| Compound | Space group | Case | Method | Remark | V/N [Å³ per atom] | experimental value |
|---|---|---|---|---|---|---|
| trigonal ZnHg₂Cd₃S₆ | P3m1, No. 156 | - | DFT (r2SCAN) | - | 24.7 | - |
| cubic AgCo₇ | Fm-3m, No. 225 | - | DFT (r2SCAN) | - | 11.7 | - |
| orthorhombic Sn₃Sr₄Si | Pmm2, No. 25 | - | MACE-MPA-0 (machine-learned potential) | - | 33.1 | - |
| tetragonal SiGe₇ | P-4m2, No. 115 | at 1.5 GPa | rSCAN | - | 22.0 | - |
| cubic AlMoF₆ | Fm-3m, No. 225 | - | DFT (PBEsol) | - | 14.3 | - |
| rhombohedral RhZnF₆ | R-3, No. 148 | - | DFT (PBEsol) | - | 12.3 | - |
| trigonal Ga₇InSe₅S₃ | P3m1, No. 156 | -1.5% biaxial strain in the (0001) plane | PET-MAD-S 1.6+D3(BJ) (machine-learned potential) | - | 23.3 | - |
| RbMgCrCl6 | P312 | spins alternating (0001) planes | DFT (PBEsol) | - | 27.5 | - |
| orthorhombic Pt₄Ti₂HfSb₄ | Aem2, No. 39 | - | hybrid DFT (HSE06) | - | 21.5 | - |
| triclinic VNbCaO₆ | P1, No. 1 | - | DFT (PBEsol) | doubtful: it relaxed to a cell whose proportions differ from the given one's by over 8% | 12.8 | - |
| AgCd | Pm-3m | +2.25% biaxial strain in the (001) plane | DFT (r2SCAN) | - | 18.8 | unstrained AgCd (Pm-3m): volume = 18.46 Å³/atom (diffraction) |
| Pb2ZrTiN4 | P4mm | - | DFT (PBEsol) | - | 15.1 | - |